| Crystal | Symmetry | System | Theory | Remark | Highest phonon wavenumber at q = 0 (without LO–TO splitting) [1/cm] | expt. |
|---|---|---|---|---|---|---|
| ilmenite-type ZnTiO3 | - | - | r2SCAN meta-GGA | without LO-TO splitting | 705 | - |
| intermetallic CoAl2Ni | Cm | - | SevenNet-l3i5 (machine-learned potential) | without LO-TO splitting | 382 | - |
| Pb6Se5Te | P-6m2 | - | r2SCAN meta-GGA | without LO-TO splitting | 149 | - |
| ordered KCl0.6Br0.4 | R-3m | - | PET-OMAD-S (machine-learned potential) | without LO-TO splitting | 184 | - |
| MoSSe | P63mc | -0.8% uniaxial strain along [1-100] | PET-OMat-S+D3(BJ) (machine-learned potential) | without LO-TO splitting | 439 | MoSSe (P3m1): highest zone-centre phonon 442 cm⁻¹ (film, 1 layer, 10 K, Raman) |
| HfSiSe | P4/nmm | - | vdW-DF-cx | without LO-TO splitting | 342 | - |
| Rb3AuO2 (rubidium gold oxide) | R-3c | - | MACE-MPA-0+D3(BJ) (machine-learned potential) | without LO-TO splitting | 487 | - |
| Cu3PS2Se2 | C2 | under +2.25% shear between [100] and [010] | DFT (PBEsol) | without LO-TO splitting | 431 | - |
| VCo2PdSi2 (vanadium cobalt palladium silicide) | P21/m | - | SevenNet-l3i5 (machine-learned potential) | without LO-TO splitting | 397 | - |
| ordered Ge0.25Si0.75 | Pmn21 | under biaxial strain of +3% in the (010) plane | GFN1-xTB (tight binding) | without LO-TO splitting | 404 | Ge0.25Si0.75 (diamond-type random alloy, Fd-3m): highest zone-centre phonon 502 cm⁻¹ (film, 300 K, Raman scattering) |
| Zn5S4Te | R-3m | - | PET-MAD-S 1.6 (machine-learned potential) | without LO-TO splitting | 295 | - |
| pyrite-type PtSb2 | - | - | PET-MAD-S 1.6 (machine-learned potential) | without LO-TO splitting | 197 | highest zone-centre phonon 202 cm⁻¹ (single crystal, 295 K, far-infrared reflectivity) |
| La3Mn3Al2C2 (lanthanum manganese aluminum carbide) | P-4m2 | - | MACE-MPA-0 (machine-learned potential) | doubtful: it relaxed to a cell whose proportions differ from the given one's by over 8%; without LO-TO splitting | 584 | - |
| TaAs | P-6m2 | - | DFT-LDA | without LO-TO splitting | 255 | TaAs (non-centrosymmetric body-centred tetragonal, I41md): highest zone-centre phonon 260.9 cm⁻¹ (single crystal, 300 K, polarized Raman scattering) |
| RbKSn2O3 (rubidium potassium tin oxide) | R-3m | ε_biax = +1% in the (0001) plane, all other strains zero | DFT (PBE) | without LO-TO splitting | 599 | - |
| Hg5ZnS5Se | P2 | - | Stillinger-Weber (force field) | without LO-TO splitting | 406 | - |
| AlNbO4 | Pbcn | +2.4% biaxial strain in the (001) plane, other dimensions held | r2SCAN meta-GGA | without LO-TO splitting | 807 | - |
| ordered Hf0.75Zr0.25O2 | P-42m | -2% [001] uniaxial strain | r2SCAN meta-GGA | without LO-TO splitting | 727 | - |
| Pt2Si3 (platinum silicide) | P63/mmc | under biaxial strain of +2.4% in the (0001) plane | DFT (PBE) | without LO-TO splitting | 322 | - |
| LiSbS2 | R-3m | - | DFT (PBEsol) | without LO-TO splitting | 285 | - |
| TiNbN2 (titanium niobium nitride) | P-6m2 | - | PET-OMAD-S (machine-learned potential) | without LO-TO splitting | 685 | - |
| α-Ti | P63/mmc | under biaxial strain of -1% in the (0001) plane | MEAM (force field) | without LO-TO splitting | 212 | - |
| ordered Sn0.5Si1.5GeC | Cmm2 | - | PET-MAD-S 1.6 (machine-learned potential) | doubtful: it relaxed to a cell whose proportions differ from the given one's by over 8%; without LO-TO splitting | 659 | - |
| cubic PbTiO3 | - | 12 GPa | DFT (PBEsol) | without LO-TO splitting | 568 | PbTiO3 (tetragonal perovskite, P4mm) at ambient pressure: highest zone-centre phonon 626.8 cm⁻¹ (ceramic, 300 K, unpolarised Raman) |